Calculated properties

MACE-MPA-0 (machine-learned potential) run on Al4GeSb2Te (I-42m) finished: ΔH_f = -0.15 eV/atom
RS-DDH run on In3SiCN3 (No. 6), same cell size and shape as Ga3SiCN3 finished: computed band-gap energy = 3.02 eV
PET-OMat-S (machine-learned potential) run on HfTi2Fe3Al6 (Imm2) finished: isotropic shear modulus μ (Hill approximation) = 60.92 GPa, Young's modulus E in the Hill approximation = 160.3 GPa, VRH Poisson's ratio = 0.315, v_L (polycrystal) = 6.160 km/s, isotropic aggregate V_S = 3.199 km/s, θ_D from elastic constants = 441.9 K
DFT (PBEsol) run on CdIn2SnN4 (No. 121) finished: isotropic shear modulus μ (Hill approximation) = 50.19 GPa, Young's modulus E in the Hill approximation = 133.8 GPa, C11 = 170.2 GPa, C12 = 114.5 GPa, C13 = 115.4 GPa, C33 = 166.0 GPa
DFT (PBEsol) run on CdPbO3 (No. 148) finished: isotropic shear modulus μ (Hill approximation) = 37.92 GPa, Young's modulus E in the Hill approximation = 103.3 GPa, C11 = 217.2 GPa, C12 = 126.5 GPa, C13 = 85.97 GPa, C33 = 139.8 GPa
HSE06 hybrid DFT run on Ba4Mn4Sn3Ge (No. 107) (remark: not the ground state; doubtful) finished: atomic volume = 31.1 Å³ per atom
DFT (PBEsol) run on Rb2PbF2Cl2 (No. 139), same cell size and shape as Cs2PbF2Cl2 finished: lowest ω_opt(Γ) (< 0 if imaginary) = -38.65 1/cm
DFT-LDA run on Ga3BiSe4Te2 (No. 8) finished: atomic volume = 26.4 Å³ per atom
DFT (PBEsol) run on Y2O2Se (P-3m1), -1% uniaxial strain along [11-20] finished: strain energy E_s = 0.858 meV atom⁻¹, axial stress under uniaxial loading (tensile positive) = -1.550 GPa
HSE06 hybrid DFT run on cubic antiperovskite Sr3NSb, -3% biaxial strain parallel to (001), zero out-of-plane strain finished: computed band-gap energy = 0.74 eV; vs observed: unstrained Sr3NSb (Pm-3m): band gap 1.15 eV (powder, diffuse reflectance)
HSE06 hybrid DFT run on Zr4ZnInN2 (P-6m2) finished: atomic volume = 16.8 Å³ per atom
HSE06 hybrid DFT run on Cs2LiAuF6 (No. 139), shear strain of +2.25% between the [110] and [001] directions finished: computed direct band gap = 3.884 eV